HSE06 predicts that a (010)-oriented As1 In3 P1 Sb1 surface in Cm, #8 (4.4 Å film) has a theoretical VBM–CBM gap of 2.2 eV.

vdW-DF-C09 predicts that a (001)-oriented β-TaNO surface (10.3 Å film) has a theoretical VBM–CBM gap of 1.8 eV. When bulk TaNO (P21/c) is measured, the band gap is 2.5 eV (approximate value).

HSE06@PBE predicts that a (110)-oriented Be1 O2 Zn1 surface in I-42d, #122 (7.6 Å film) has a theoretical VBM–CBM gap of 4.4 eV.

BLYP gives a film with its surfaces parallel to the (100) planes of Hf1 O2 (about 7 Å thick, with S for the outermost O) a theoretical VBM–CBM gap of 0.0 eV.

r2SCAN0 gives Hf1 O4 Si1 in F-43m, #216 a theoretical VBM–CBM gap of 7.4 eV. Experiment gives Hf1 O4 Si1 (amorphous) a band gap of 6.0 eV.

r2SCAN predicts that a (100)-oriented Ag1 Bi1 In1 surface in Imm2, #44 (8.0 Å film) has a theoretical VBM–CBM gap of 0.0 eV.

LDA gives an ultrathin sheet of S1 Sb2 Se1 Te1 in R3m, #160 (1 layer) a theoretical VBM–CBM gap of 0.9 eV.

LDA gives a (110)-oriented ordered In0.5Al0.5N surface in I-42d, #122 (10.0 Å film) a theoretical VBM–CBM gap of 1.0 eV. As measured, In0.5Al0.5N (alloy, wurtzite, P63mc) has an optical gap of 2.56 eV (film, sputtered on sapphire, degenerate n-type 10^20-10^21 cm-3, Burstein-Moss shifted).

PW91 predicts that C2 Si1 in P3m1, #156 has a theoretical VBM–CBM gap of 1.3 eV.

WC gives cubic BaSnO3 in Pm-3m, #221 a theoretical VBM–CBM gap of 1.2 eV. In experiments on it, the band gap is 3.0 eV.

PBE gives a (110)-oriented Lu1 P2 Sc1 surface in P4/mmm, #123 (10.9 Å film) a theoretical VBM–CBM gap of 0.0 eV.

PBE gives As1 B2 N1 in P-4m2, #115 a theoretical VBM–CBM gap of 0.0 eV.

LDA predicts that Ba2 Hf1 O12 Sc4 Zr1 in Pm, #6 has a theoretical VBM–CBM gap of 3.3 eV.

LDA gives the (100) surface of HfZrO4 in Pmmn (5.3 Å film) a theoretical VBM–CBM gap of 2.4 eV.

HSE06@PBE predicts that GaAlN2 in P3m1 has a theoretical VBM–CBM gap of 4.2 eV.

HSEsol predicts that Ca1 Na2 O12 V4 in P4/nbm, #125 has a theoretical VBM–CBM gap of 4.3 eV. Measurements on it find a band gap of 2.92 eV (powder).

PBE gives a (001)-oriented Nb1 O4 Y1 surface in P2/c, #13 (10.5 Å film) a theoretical VBM–CBM gap of 3.5 eV. Measurements on bulk Nb1 O4 Y1 (monoclinic fergusonite, C2/c) find a band gap of 4.55 eV (powder, UV-vis diffuse reflectance).

WC gives a (100)-oriented ordered MoAs0.5P0.5 surface in Pmn2_1, #31 (9.8 Å film) a theoretical VBM–CBM gap of 0.0 eV.

PBEsol predicts that an ultrathin sheet of Bi1 Sb3 Te6 has a theoretical VBM–CBM gap of 0.7 eV.

HSEsol predicts that As3 Ga2 In1 in Imm2, #44 has a theoretical VBM–CBM gap of 1.1 eV.

HSEsol predicts that CdI2-type SnSe2 has a theoretical VBM–CBM gap of 0.9 eV. Experimentally, SnSe2 (P-3m1) has a band gap of 1.0 eV.

HSE06 gives an ultrathin sheet of Ge1 Sb2 Se1 Te3 in R3m, #160 (1 layer) (remark: doubtful: the step to a band edge, which was taken from another method's bands, may not hold here) a theoretical VBM–CBM gap of 0.4 eV.

PBE predicts that LiC6 in P6/mmm has a theoretical VBM–CBM gap of 0.0 eV. When it is measured, the band gap is 0 eV (a metal, no gap).

HSEsol gives pyrochlore La2Hf2O7 in Fd-3m, #227 a theoretical VBM–CBM gap of 6.0 eV. In the lab, La2Hf2O7 (Fd-3m) shows a band gap of 5.6 eV (film, photoconductivity).

PBE0@PBE gives a (010) slab of baddeleyite (ZrO2) (10.4 Å film) a theoretical VBM–CBM gap of 4.2 eV. Measurements on bulk ZrO2 (P21/c) find a band gap of 5.5 eV.

optB86b-vdW gives a (100)-oriented Cu2Sb-type MnAlGe surface (5.8 Å film) a theoretical VBM–CBM gap of 0.0 eV. In experiments on bulk MnAlGe (P4/nmm), the band gap is 0 eV (metallic, no gap).

HSE06@PBE gives Al1 Li1 O6 Si2 in C2/c, #15 a theoretical VBM–CBM gap of 7.2 eV.

PBEsol gives a (100)-oriented O6 Sr2 Ti1 Zr1 surface in I4/m, #87 (11.2 Å film) a theoretical VBM–CBM gap of 3.0 eV.

revTPSS gives Ba4 O12 Sn2 Ti1 Zr1 in I4/mmm, #139 a theoretical VBM–CBM gap of 2.4 eV.

PBE predicts that a (100)-oriented C1 N1 Nb1 Ta1 surface in Imm2, #44 (7.5 Å film) has a theoretical VBM–CBM gap of 0.0 eV.

revTPSS predicts that a (11-20)-oriented ordered MgCl1.5Br0.5 surface in P-6m2, #187 (10.8 Å film) has a theoretical VBM–CBM gap of 3.4 eV.

HSE06@PBE predicts that O2 Pb1 Sn1 in P4/nmm, #129 has a theoretical VBM–CBM gap of 1.2 eV.